Computed values

- CsCuMoS4 [F-43m, #216]: SCAN electron effective mass m* 1.12 m0
- NbSeF2 [P4/mmm, #123], with the lattice vectors of NbSF2: DFT (PBEsol) density of states within about 0.2 eV of the Fermi energy 0.469 states/eV per atom, average Fermi velocity 5.092 10⁵ m/s
- InAlPSb [P3m1], -2% biaxial strain in the (11-20) plane: rev-vdW-DF2 V/N 27.3 A^3/atom
- Pd2Ni6GeSi7 [Pm, #6], uniaxial ε_[010] = -2.25%, ε⊥ = 0: DFT (PBEsol) calculated electronic band gap 0.00 eV
- Ba3RhTaO7 [I4mm]: DFT (PBEsol) ΔHf -2.53 eV/atom
- GdSO4F [Pnma, #62]: PBE+U lattice constant a 8.534 Å, b lattice parameter 7.096 Å, lattice parameter c 6.507 Å [expt.: a = 8.436, b = 7.018, c = 6.434 Å (single crystal, single-crystal structure determination, on the paper's own axes)]
- Au4InP [F-43m, #216]: DFT (PBE) (remark: doubtful: it includes the strain energy of another functional's geometry) ΔHf 0.23 eV/atom
- fcc nickel, biaxial ε∥ = +1.5%, (001) plane: WC net magnetization 0.65 μ_B/atom [expt.: unstrained Ni (Fm-3m): saturation moment per atom = 0.606 μB (extrapolated to 0 K)]